Calculated properties

ZnHg2STe2 [Cm, no. 8], Se dopant on a Te site (site 2 of 4), 1 in 12 / DFT (r2SCAN) / cell length a 14.55 angstrom / length of lattice vector b 4.347 angstrom / c-axis length 12.40 angstrom / average bond length at the dopant site (4 nearest neighbors) 2.635 angstrom / volume change per atom -1.199 %
TiNb2SiC4 [P3m1, no. 156] / DFT-PBEsol / density of states N(E) averaged over approximately EF ± 0.4 eV 0.422 states/eV per atom
yttrium iridium gallium germanide (Y2Ir4GaGe3) [P-4m2, no. 115], neutral Ga antisite on the Ir site (site 2 of 3), 30-atom cell, from the pure elements / DFT (r2SCAN) / E_f 1.57 eV
Li2Tl intermetallic [Cmcm, no. 63], Cd dopant on a Tl site, 1 in 12 / DFT (LDA) (remark: doubtful: it includes the strain energy of another functional's geometry) / ΔE_sub 0.24 eV
Ti2Pt3Cu3 intermetallic [R32, no. 155], Pd dopant on a Pt site, 1 in 12 / DFT (r2SCAN) / cell length a 7.021 angstrom / c-axis length 8.017 angstrom / average bond length at the dopant site (12 nearest neighbors) 2.728 angstrom / volume change per atom -0.275 %
VZnGa2 intermetallic, (100) film, about 9 Å thick, with Ti for the outermost V / vdW-DF-C09 / work function 4.13 eV
TiTaNb6 intermetallic [Amm2, no. 38], Mn dopant on a Nb site (site 2 of 4), 1 in 24 / PET-OMat-S (machine-learned potential) / ΔE_sub 0.10 eV
Mn4CuAl5 [P4/mmm], (110) surface, 3.9 Å film / DFT-PBEsol / average distance from each atom to its closest neighbor 2.502 angstrom / film thickness measured between the outermost atomic centers 2.249 angstrom / min. internuclear distance 2.443 angstrom
vanadium molybdenum gallium carbide (VMo3Ga2C2) [P3m1, no. 156], neutral C antisite on the Ga site (next to 6 Ga and 6 Mo), 32-atom cell, from the pure elements / DFT-PBEsol / E_f 3.51 eV
Ga2GeO5 [Pnnm, no. 58], S dopant on an O site (site 2 of 4), 1 in 20 / r²SCAN+rVV10 / ΔE_sub 3.25 eV
Pd3Ag5 intermetallic [Cmmm, no. 65], neutral Pd-site vacancy (next to 10 Ag and 2 Pd), 32-atom cell / DFT (r2SCAN) / mean outward relaxation of the nearest neighbours around the defect -0.023 angstrom / maximum host-atom displacement 0.051 angstrom
WSSe [Pm], sheet, 4 layers / HISS / theoretical smallest direct gap 2.019 eV / hole conductivity effective mass (directional harmonic mean) 0.723 m_e [lab value: WSSe (alloy, P63/mmc): optical gap = 1.77 eV (1 layer, micro-photoluminescence peak)]
Sc5Se4S [Immm, no. 71], (010) surface, 8.0 Å film / HSE12s / work function 2.74 eV
Au3Cu2 intermetallic [I4/mmm, no. 139], Pt dopant on a Cu site, 1 in 10 / DFT-PBEsol / density of states N(E) averaged over approximately EF ± 0.4 eV 0.281 states/eV per atom
Nb8Ni intermetallic [I4/mmm, no. 139], (100) surface, 19.1 Å film / r²SCAN+rVV10 / γ_surf 2.92 J/m^2
BaSrPt2In4 [P-1] / DFT-PBEsol / atomic volume 24.8 Å³ per atom